Calculated properties

Crystal & Space group & System & Functional & Remark & Result & experiment \\
\hline
Ti4CN3 & Pm-3m, #221 & ε_[110] = -0.5%, uniaxial & PET-OMat-S (machine-learned potential) & - & mean atomic volume 9.7 Å^3/atom & - \\
zinc-blende ZnS & - & (111)-plane biaxial strain: -1% & WC & without LO-TO splitting & highest Γ-point phonon frequency 293 cm⁻¹ & unstrained ZnS (F-43m): highest zone-centre phonon 277.5 cm⁻¹ (16 K, Raman scattering) \\
Cs2PbGeO4 & C2 & - & DFT (PBEsol) & - & mean atomic volume 24.0 Å^3/atom & - \\
TaMoAs2I2 & Cm & +2% uniaxial strain along [010], other dimensions held & PBE+D3(BJ) & - & E_strain 3.675 meV/atom; uniaxial normal stress (compression negative) 2.665 GPa & - \\
Sn3Ge5 & Pm, #6 & at 0.5 gigapascals & vdW-DF-cx & - & N(E) within ~0.4 eV of EF 0.082 states/eV per atom & - \\
Sn2CdGeO4 & Cm, #8 & in the MgSn2GeO4 lattice & HSE06@PBE & - & calculated band gap Eg 1.62 eV & - \\
Co2Dy5B6 & R-3m, #166 & - & DFT (PBE) & - & E_f -0.54 eV per atom & - \\
SnWS4 & P3m1, #156 & - & rVV10 & - & E_f -0.46 eV per atom & - \\
SnTi2Sr3O9 & P4/mmm, #123 & ε_[100] = +2.4%, uniaxial & DFT (PBEsol) & - & calculated minimum vertical band gap 2.168 eV & - \\
Hf2N2O & C2/c, #15 & (001)-plane biaxial strain: -1% & DFT (r2SCAN) & - & directionally averaged hole effective mass (harmonic mean) 0.738 m0; E_strain 4.268 meV/atom; mean in-plane stress σ∥ (positive = tensile) -5.256 GPa & - \\
Sr3BaF8 & R-3m, #166 & - & WC & doubtful & directionally averaged hole effective mass (harmonic mean) 2.857 m0 & - \\
LuGdO3 & P3m1 & - & MACE-MPA-0 (machine-learned potential) & - & B0 152 GPa & - \\